Simulation summary

alpha-cesium perrhenate | DFT (PBEsol) | unit cell dimension a: 5.894 Å | length of lattice vector c: 14.62 Å | mass density: 5.011 g/cm3 | shortest Cs nearest-neighbour distance: 3.074 Å | maximum distance from Cs to its first-shell neighbors: 3.074 Å [experimental value: CsReO4 (orthorhombic H0_4, Pnma): density = 4.99 g/cm³]
Co2 Fe1 Mn1 Ni1 (space group Fmm2), (001) plane strained biaxially by -2.4% | DFT (PBEsol) | net magnetization: 1.41 Bohr magnetons per atom
Ba3CaPb2O8 (space group P-3m1) | HSE06+BSE | binding energy of the lowest zero-momentum exciton: 0.634 eV | spectral position of the lowest-energy bright exciton: 2.798 eV | n at 589 nm including e–h interaction: 2.188
S3 Sc2 Y1 (space group P$\bar{3}$m1), -3% axial strain in the [11$\bar{2}$0] direction | DFT (PBEsol) | average volume per atom: 18.0 Å³ per atom
Mn3Pt5 (space group P4/mmm) | r2SCAN meta-GGA (remark: not the ground state) | mass density: 15.75 g/cm3 | nearest-neighbor distance averaged over all atoms: 2.691 Å | unit cell dimension a: 2.841 Å | length of lattice vector c: 14.90 Å | average nearest-neighbor distance at the 12-coordinate Mn site: 2.746 Å
tin monosulfide (SnS) (space group P6$_{3}$/mmc) | RPA@r²SCAN (remark: doubtful: it includes the strain energy of another functional's geometry) | E$_{form}$: -0.39 eV per atom [experimental value: SnS (Pnma): formation enthalpy = -100 kJ/mol, or -0.5182 eV/atom (298 K)]
Mn2 Nb1 Te6 (space group C2/m), using the NbTi$_{2}$Te$_{6}$ cell parameters | rVV10 | nearest-neighbor distance averaged over all atoms: 2.712 Å | average nearest-neighbor distance at the 6-coordinate Mn site: 2.710 Å
Ge4 Pb1 Se5 (space group Immm) | HSE06 hybrid DFT | theoretical lowest direct band-gap energy E$_{dir}$: 0.285 eV
As2 B7 Bi3 Sb2 (space group R3m) | r2SCAN meta-GGA | average volume per atom: 17.9 Å³ per atom
Be2PN3 (space group Cmc21) | DFT (PBEsol) | theoretical bandgap: 4.73 eV
Bi2RuAlO6 (space group R-3), +0.5% biaxial strain in the (0001) plane | r2SCAN meta-GGA | unit cell dimension a: 5.639 Å | length of lattice vector c: 12.80 Å | mass density: 9.071 g/cm3 | nearest-neighbor distance averaged over all atoms: 2.027 Å | shortest Bi nearest-neighbour distance: 2.390 Å | maximum distance from Bi to its first-shell neighbors: 2.408 Å
Ge2 Pd4 Si2 V2 Zr1 (space group Immm) | HSE06 hybrid DFT | theoretical bandgap: 0.00 eV
rock salt niobium carbide, +3.38% shear, axes [110] and [001] | vdW-DF2 (remark: doubtful: the differences between the cells may be largely numerical noise or rounding) | density of states within about 0.2 eV of the Fermi energy: 0.410 states/eV per atom | average Fermi velocity: 7.284 10⁵ m/s
monoclinic Nb$_{12}$O$_{29}$, (100) plane strained biaxially by -0.8% | r2SCAN meta-GGA | density of states within about 0.4 eV of the Fermi energy: 0.177 states/eV per atom | elastic strain energy: 1.619 meV atom⁻¹ | mean in-plane normal stress in the tension-positive convention: -2.312 GPa
zinc metagermanate (ZnGeO$_{3}$) (space group Amm2) | HSE06 hybrid DFT | E$_{form}$: -1.65 eV per atom
C1 Ga4 I6 O1 (space group R3m), at a pressure of 1 GPa | r²SCAN+D4 | average volume per atom: 32.8 Å³ per atom
Cu1 Ir3 N1 (space group Pm$\bar{3}$m) | DFT (PBEsol) | ν$_{H}$: 0.361 | polycrystalline longitudinal sound velocity: 4.943 km s⁻¹ | transverse sound velocity v$_{t}$ of the polycrystalline aggregate: 2.304 km s⁻¹ | elastic Debye temperature θ$_{D}$: 329.7 K
cubic cesium silver bismuth bromide, at a pressure of 1.5 GPa | DFT (PBEsol) | theoretical bandgap: 1.01 eV [experimental value: Cs2AgBiBr6 (double perovskite, Fm-3m) at ambient pressure: band gap = 2.19 eV]
C$_{8}$H$_{7}$BrO$_{2}$ (space group P$\bar{1}$), (001) plane strained biaxially by +2% | rVV10 | effective mass of electrons: 6.29 m0
Co1 Ir5 Si3 (space group I$\bar{4}$m2) | rev-vdW-DF2 | density of states within about 0.2 eV of the Fermi energy: 0.974 states/eV per atom
NbVS5 (space group P4/nmm) | PET-MAD-S 1.6 (machine-learned potential) | compression modulus: 28 GPa
3R-copper indium oxide, -1% axial strain in the [1$\bar{1}$00] direction | DFT (PBEsol) | unit cell dimension a: 3.288 Å | length of lattice vector c: 17.35 Å | mass density: 6.411 g/cm3 | nearest-neighbor distance averaged over all atoms: 1.913 Å | shortest O nearest-neighbour distance: 1.825 Å | maximum distance from O to its first-shell neighbors: 1.825 Å [experimental value: unstrained CuInO2 (3-layer polytype, R-3m): a = 3.29, c = 17.39 Å (powder)]
C$_{8}$H$_{18}$As$_{2}$O$_{4}$ (space group C2/m), at a pressure of 4 GPa | r²SCAN+D4 | theoretical lowest direct band-gap energy E$_{dir}$: 4.475 eV
TaW3S4Se4 (space group Imm2), -1.6% biaxial strain in the (010) plane | HISS | density of states within about 0.4 eV of the Fermi energy: 0.216 states/eV per atom